First-principles data

Task: estimate the DFT (r2SCAN) result for Zn<sub>4</sub>Mg<sub>2</sub>S<sub>2</sub>TeSe<sub>3</sub> (space group C2).
Answer: mass density 4.318 g/cm3, mean distance to the closest neighbouring atom 2.449 Å, a 5.748 Å, cell length b 17.20 Å, cell length c 5.746 Å and interaxial angle β in the conventional cell 90.24 °

Q: What does DFT (r2SCAN) give for Rh<sub>3</sub>V (space group Pm-3m) (+2.4% axial strain in the [001] direction)?
A: The mass density is 11.00 g/cm3, the mean distance to the closest neighbouring atom is 2.650 Å, the d<sub>min</sub>(V–first shell) is 2.650 Å, the d<sub>max</sub> from V to its first coordination shell is 2.692 Å and the average transverse strain is -0.688 %.

Task: estimate the DFT-PBEsol result for Bi<sub>2</sub>Eu<sub>3</sub> (space group P-3m1).
Answer: mass density 8.141 g/cm3, mean distance to the closest neighbouring atom 3.294 Å, a 5.519 Å, cell length c 6.758 Å and mean first-shell distance at the Eu site 3.656 Å

Q: What does DFT (r2SCAN) give for Pt<sub>3</sub>LuB (space group P4mm)?
A: The mass density is 16.53 g/cm3, the mean distance to the closest neighbouring atom is 2.262 Å, the a is 3.922 Å, the cell length c is 5.034 Å and the average Lu-site bond length (16 nearest neighbors) is 3.084 Å.

Q: What does DFT-PBEsol give for anti-ThCr2Si2-type Er2BiO2 (space group I4/mmm)?
A: The mass density is 9.621 g/cm3, the mean distance to the closest neighbouring atom is 2.467 Å, the a is 3.783 Å and the average Er-site bond length (4 nearest neighbors) is 2.191 Å.
As measured, it has a = 3.845 Å (powder).

Task: estimate the DFT (r2SCAN) result for ZnZr<sub>2</sub>La (space group P4/mmm).
Answer: mass density 6.913 g/cm3, mean distance to the closest neighbouring atom 2.997 Å, a 3.338 Å, cell length c 8.335 Å and average Zr-site bond length (13 nearest neighbors) 3.230 Å

Q: What does hybrid DFT (HSE06) give for ScY4N5 (space group I4/m)?
A: The mass density is 5.615 g/cm3, the mean distance to the closest neighbouring atom is 2.360 Å, the a is 7.598 Å, the cell length c is 4.822 Å and the average Y-site bond length (6 nearest neighbors) is 2.418 Å.

Task: estimate the DFT (r2SCAN) result for Au<sub>5</sub>Y (space group P6/mmm).
Answer: mass density 14.64 g/cm3, mean distance to the closest neighbouring atom 2.834 Å, a 5.444 Å, cell length c 4.746 Å and mean first-shell distance at the Au site 2.805 Å

Task: estimate the DFT (r2SCAN) result for In<sub>2</sub>ZnAl<sub>3</sub> (space group P4/mmm).
Answer: mass density 5.425 g/cm3, mean distance to the closest neighbouring atom 2.883 Å, a 3.022 Å, cell length c 12.60 Å and mean first-shell distance at the Al site 3.032 Å

Task: estimate the DFT (r2SCAN) result for SnNi (space group P6/mmm).
Answer: mass density 8.638 g/cm3, mean distance to the closest neighbouring atom 2.622 Å, a 5.259 Å, cell length c 4.271 Å and average Ni-site bond length (10 nearest neighbors) 2.626 Å

Task: estimate the DFT (r2SCAN) result for AuSr<sub>2</sub>P (space group R3m).
Answer: mass density 5.243 g/cm3, mean distance to the closest neighbouring atom 3.089 Å, a 4.440 Å, cell length c 22.43 Å and average Sr-site bond length (6 nearest neighbors) 3.182 Å

Task: estimate the DFT (r2SCAN) result for GaNi<sub>4</sub>Fe<sub>3</sub> (space group P4/mmm).
Answer: mass density 8.581 g/cm3, mean distance to the closest neighbouring atom 2.502 Å, a 3.634 Å, cell length c 6.918 Å and average Ni-site bond length (14 nearest neighbors) 2.662 Å

Q: What does DFT (r2SCAN) give for γ-Rh<sub>2</sub>SrAs<sub>2</sub>?
A: The mass density is 7.391 g/cm3, the mean distance to the closest neighbouring atom is 2.620 Å, the a is 4.038 Å, the cell length c is 12.21 Å and the average Rh-site bond length (4 nearest neighbors) is 2.448 Å.
Experiment gives it a = 4.112, c = 11.431 Å (single crystal, single-crystal X-ray diffraction).

Task: estimate the r²SCAN+rVV10 result for MoSnS<sub>2</sub>Se<sub>2</sub> (space group P-6m2).
Answer: mass density 5.614 g/cm3, mean distance to the closest neighbouring atom 2.564 Å, a 3.448 Å, cell length c 12.55 Å and average Sn-site bond length (6 nearest neighbors) 2.566 Å

Task: estimate the DFT (r2SCAN) result for Bi<sub>2</sub>Sr<sub>3</sub>O<sub>8</sub> (space group R-3m).
Answer: mass density 6.120 g/cm3, mean distance to the closest neighbouring atom 2.086 Å, a 6.104 Å, cell length c 20.41 Å and average Bi-site bond length (4 nearest neighbors) 1.986 Å

Task: estimate the DFT (r2SCAN) result for Ga<sub>3</sub>MoSc<sub>2</sub> (space group R-3m).
Answer: mass density 6.243 g/cm3, mean distance to the closest neighbouring atom 2.773 Å, a 5.308 Å, cell length c 12.92 Å and mean bond length at the Ga site for 6-fold coordination 2.650 Å

Task: estimate the DFT (r2SCAN) result for YTiAl4 (space group F-43m).
Answer: mass density 3.752 g/cm3, mean distance to the closest neighbouring atom 2.823 Å, a 7.567 Å and average Ti-site bond length (16 nearest neighbors) 3.171 Å

Q: What does hybrid DFT (HSE06) give for BeMg<sub>2</sub>Te<sub>3</sub> (space group Cc)?
A: The mass density is 4.135 g/cm3, the mean distance to the closest neighbouring atom is 2.567 Å, the a is 7.547 Å, the cell length b is 13.22 Å, the cell length c is 7.468 Å and the interaxial angle β in the conventional cell is 108.4 °.

Q: What does DFT (r2SCAN) give for Mo<sub>2</sub>BGa (space group P6<sub>3</sub>/mmc)?
A: The mass density is 8.364 g/cm3, the mean distance to the closest neighbouring atom is 2.296 Å, the a is 3.136 Å, the cell length c is 12.70 Å and the average Ga-site bond length (6 nearest neighbors) is 2.688 Å.

Q: What does DFT (r2SCAN) give for CdLiRbO<sub>2</sub> (space group P3m1)?
A: The mass density is 5.040 g/cm3, the mean distance to the closest neighbouring atom is 2.282 Å, the a is 3.544 Å, the cell length c is 7.174 Å and the average Rb-site bond length (9 nearest neighbors) is 2.960 Å.

Task: estimate the DFT-PBEsol result for Cu<sub>2</sub>BaP<sub>2</sub> (space group P4/nmm).
Answer: mass density 6.217 g/cm3, mean distance to the closest neighbouring atom 2.576 Å, a 4.232 Å, cell length c 9.735 Å and mean first-shell distance at the P site 2.430 Å

Task: estimate the DFT (r2SCAN) result for Hg<sub>6</sub>S<sub>2</sub>SeTe<sub>3</sub> (space group P3m1).
Answer: mass density 7.660 g/cm3, mean distance to the closest neighbouring atom 2.677 Å, a 4.452 Å, cell length c 21.84 Å and average Hg-site bond length (4 nearest neighbors) 2.732 Å

Q: What does DFT (r2SCAN) give for BeSiP2 (space group I-42d)?
A: The mass density is 2.466 g/cm3, the mean distance to the closest neighbouring atom is 2.194 Å, the a is 5.115 Å, the cell length c is 10.20 Å and the mean bond length at the Be site for 4-fold coordination is 2.176 Å.

Q: What does DFT (r2SCAN) give for AgCd<sub>3</sub>Ba<sub>2</sub>Ge<sub>4</sub> (space group C222)?
A: The mass density is 6.846 g/cm3, the mean distance to the closest neighbouring atom is 2.838 Å, the a is 6.607 Å, the cell length b is 11.24 Å, the cell length c is 6.601 Å and the average Ag-site bond length (4 nearest neighbors) is 2.769 Å.

Q: What does HSE06+D3 give for Hf<sub>3</sub>SeS<sub>4</sub>Te (space group P1)?
A: The mass density is 6.418 g/cm3, the mean distance to the closest neighbouring atom is 2.578 Å, the a is 6.380 Å, the cell length b is 6.381 Å, the cell length c is 7.279 Å and the mean bond length at the Se site for 3-fold coordination is 2.665 Å.

Q: What does DFT (r2SCAN) give for Cs2LaBiTe4 (space group P2/m)?
A: The mass density is 5.452 g/cm3, the mean distance to the closest neighbouring atom is 3.367 Å, the a is 8.158 Å, the cell length b is 4.704 Å, the cell length c is 9.327 Å and the interaxial angle β in the conventional cell is 106.9 °.

Task: estimate the DFT (r2SCAN) result for ZnCsSbBrCl<sub>5</sub> (space group P1).
Answer: mass density 3.093 g/cm3, mean distance to the closest neighbouring atom 2.606 Å, a 6.575 Å, cell length b 6.841 Å, cell length c 7.865 Å and mean bond length at the Cl site for 2-fold coordination 2.570 Å

Task: estimate the hybrid DFT (HSE06) result for CaNi2Sn2O7 (space group I4/mmm) (remark: not the ground state).
Answer: mass density 5.976 g/cm3, mean distance to the closest neighbouring atom 2.095 Å, a 4.096 Å, cell length c 16.79 Å and average Ca-site bond length (12 nearest neighbors) 2.872 Å

Q: What does DFT (r2SCAN) give for Au<sub>2</sub>Mg<sub>2</sub>Cs<sub>2</sub>SeS<sub>3</sub> (space group Cm)?
A: The mass density is 5.213 g/cm3, the mean distance to the closest neighbouring atom is 2.614 Å, the a is 14.32 Å, the cell length b is 6.456 Å, the cell length c is 6.090 Å and the interaxial angle β in the conventional cell is 90.14 °.

Q: What does DFT (r2SCAN) give for Cu7Si (space group Fm-3m) (+0.5% uniaxial strain along [110])?
A: The mass density is 8.514 g/cm3, the mean distance to the closest neighbouring atom is 2.533 Å, the d<sub>min</sub>(Si–first shell) is 2.533 Å, the d<sub>max</sub> from Si to its first coordination shell is 2.547 Å and the average transverse strain is -0.163 %.

Q: What does DFT (r2SCAN) give for SnNi<sub>2</sub>O<sub>4</sub> (space group Fd-3m) (remark: not the ground state)?
A: The mass density is 6.427 g/cm3, the mean distance to the closest neighbouring atom is 2.001 Å, the a is 8.528 Å and the average Sn-site bond length (4 nearest neighbors) is 1.977 Å.

Task: estimate the DFT (r2SCAN) result for GaCsRbF<sub>5</sub> (space group Pmmm).
Answer: mass density 3.961 g/cm3, mean distance to the closest neighbouring atom 2.171 Å, a 3.950 Å, cell length b 6.155 Å, cell length c 6.605 Å and average Cs-site bond length (10 nearest neighbors) 3.141 Å